Simulation summary

When CuMoO4 (P-1) is measured, the volume is 12.68 Å³/atom (diffraction). According to r2SCAN+U, α-copper molybdate (P$\bar{1}$, No. 2) has a volume per atom of 14.3 Å3/atom.
At the DFT-r2SCAN level, Ca1 O11 V4 (C2/m, No. 12) shows a volume per atom of 12.9 Å3/atom.
At the DFT-r2SCAN level, ScTi4C4O (I4/m) shows a volume per atom of 10.4 Å3/atom.
At the DFT-r2SCAN level, O38 Ti1 W18 (C2/m, No. 12) shows a volume per atom of 11.1 Å3/atom.
At the r2SCAN+rVV10 level, Cs3As4P3 (R3) shows a volume per atom of 37.2 Å3/atom.
At the DFT-PBEsol level, Zr11Al7 (P-31m) shows a volume per atom of 19.6 Å3/atom.
According to r2SCAN+U, Lu1 Nd1 O7 Ti2 (Ima2, No. 46) has a volume per atom of 12.1 Å3/atom.
According to r2SCAN+U, FeOBr (iron oxybromide) (Pmmn, No. 59) has a volume per atom of 18.8 Å3/atom.
According to DFT-r2SCAN, C4 Cs3 K1 Pd1 Pt1 (Cm, No. 8) has a volume per atom of 28.1 Å3/atom.
At the r2SCAN+rVV10 level, HgCdS4 (P21/c) shows a volume per atom of 21.4 Å3/atom.
According to DFT-HSE06, CdZnTeS (Pmm2) has a volume per atom of 27.1 Å3/atom.
According to DFT-r2SCAN, Cd1 Hg1 O4 Tl2 (P4/mmm, No. 123) has a volume per atom of 14.9 Å3/atom.
At the DFT-r2SCAN level, Bi4 Nb2 O11 Pb1 Te1 (Pmc2$_1$, No. 26) shows a volume per atom of 15.8 Å3/atom.
At the DFT-r2SCAN level, La4Pd3 (I-43d) shows a volume per atom of 27.8 Å3/atom.
According to DFT-r2SCAN, Ag1 Mg4 O12 V3 (I$\bar{4}$2d, No. 122) has a volume per atom of 11.5 Å3/atom.
According to DFT-r2SCAN, Ca1 In6 La1 (Fm$\bar{3}$m, No. 225) has a volume per atom of 26.4 Å3/atom.
According to DFT-r2SCAN, Zn1 Zr3 (Pm$\bar{3}$n, No. 223) has a volume per atom of 20.6 Å3/atom.
At the DFT-r2SCAN level, Ag3CuBe2Si2Se8 (P-4) shows a volume per atom of 21.7 Å3/atom.
Measurements on LaTe (Fm-3m) find a volume of 33.22 Å³/atom (diffraction). According to DFT-PBEsol, rock-salt LaTe (Fm-3m) has a volume per atom of 32.6 Å3/atom.
According to r2SCAN+U, O6 Ta2 Ti1 (P4$_2$/mnm, No. 136) has a volume per atom of 11.8 Å3/atom.
According to r2SCAN+rVV10, C$_{22}$H$_3$ (P$\bar{1}$, No. 2) has a volume per atom of 8.2 Å3/atom.
At the DFT-HSE06 level, Ag1 Au1 O5 Zn3 (Cm, No. 8) shows a volume per atom of 13.2 Å3/atom.
At the DFT-r2SCAN level, Bi1 Mo1 N3 (C2/c, No. 15) (without spin polarization) shows a volume per atom of 17.1 Å3/atom.
Measurements on ZrCl2 (R3m) find a volume of 21.33 Å³/atom (diffraction). According to optB86b-vdW, ZrCl$_2$ (zirconium dichloride) (P6$_3$/mmc, No. 194) has a volume per atom of 21.3 Å3/atom.